{"compound": "lithium-doped SnS with a dopant concentration of 10^18.5 cm⁻³, annealed at 250 °C after growth at 300 °C, an anion share of 1 and a hydrogen partial pressure of 10^−2 bar", "method": "r2SCAN", "remark": "hydrogen from H2 or its compound with the anion, whichever gives it the lower chemical potential; an upper limit", "log₁₀(compensating charge density/cm⁻³)": 12}
{"compound": "rock salt VN", "space_group": "Fm-3m", "method": "r2SCAN+rVV10", "maximum local moment m_max [Bohr magnetons]": 1.03, "net magnetization [T]": 0.00, "absolute DOS spin polarization at E_F [%]": 0.0, "energy advantage of parallel spin alignment over the best alternative arrangement [meV per magnetic atom]": -131}
{"compound": "tetragonal SrAgSF", "space_group": "P4/nmm", "method": "GW (G0W0 from r2SCAN)", "calculated band gap [eV]": 2.7}
{"compound": "trigonal potassium niobium selenide KNb2Se4", "space_group": "P-3m1", "method": "DFT (r2SCAN)", "ρ_calc [g/cm³]": 5.55, "cohesive energy (E_coh) [eV atom⁻¹]": 4.50, "DOS at E_F [per eV per atom]": 0.44}
{"compound": "Na2ZrBr6", "space_group": "R-3", "method": "DFT (r2SCAN)", "electron effective mass m* [m₀]": 5.08}
{"compound": "Si: silicon with 2 C, 1 Ge and 1 H added, and 1 Si removed, in charge state −1, structure 19dcee", "method": "PBEsol", "energy relative to the initial configuration [eV]": 0.53}
{"compound": "B2 KCl", "space_group": "Pm-3m", "lab value": "KCl (Fm-3m): volume = 31.15 Å³/atom (diffraction)", "method": "r2SCAN+rVV10", "V/N [Å3/atom]": 26}
{"compound": "monoclinic rubidium palladium fluoride Rb2PdF4", "space_group": "C2/m", "method": "r2SCAN+rVV10", "ρ_calc [g/cm³]": 4.44, "ΔE vs. competing phases [meV/atom]": -3, "cohesive energy (E_coh) [eV atom⁻¹]": 3.77}
{"compound": "orthorhombic calcium aluminum thorium oxide CaAl2ThO6", "space_group": "Pmc2_1", "method": "DFT (r2SCAN)", "electronic dielectric permittivity ε_el (r2SCAN meta-GGA)": 3.98}
{"compound": "Na2NiO2", "space_group": "Cmc21", "method": "DFT (r2SCAN)", "heat of formation [eV atom⁻¹]": -1.4}
{"compound": "orthorhombic praseodymium copper germanide Pr3Cu4Ge4", "space_group": "Immm", "method": "DFT (r2SCAN)", "remark": "4f moments left out", "magnetic moment [μB/atom]": 0.0}
{"compound": "rhombohedral thallium hafnium selenide TlHfSe2", "space_group": "R-3m", "system": "(0001) surface plane", "method": "r2SCAN+rVV10", "surface energy σ [J m⁻²]": 0.3}
{"compound": "rhombohedral CsGeF3", "space_group": "R3m", "method": "hybrid DFT (HSE06)", "calculated min. direct gap [eV]": 4.90}
{"compound": "Sn2TeO7", "space_group": "I-42d", "method": "r2SCAN+rVV10", "magnetic moment [μB/atom]": 0.0}
{"compound": "ScNbRh2As2", "space_group": "P21/m", "method": "DFT (PBEsol)", "ρ_calc [g/cm³]": 8.83, "DOS at E_F [per eV per atom]": 0.29}
{"compound": "threefold vacancy beside Ge and Sc in ZrO2 at Δμ(O) = −3 eV", "method": "r2SCAN (Freysoldt)", "optical ionization energy of the first trapped electron [eV]": 3.03, "U value of the defect [eV]": -0.538, "BE [eV]": 1.34}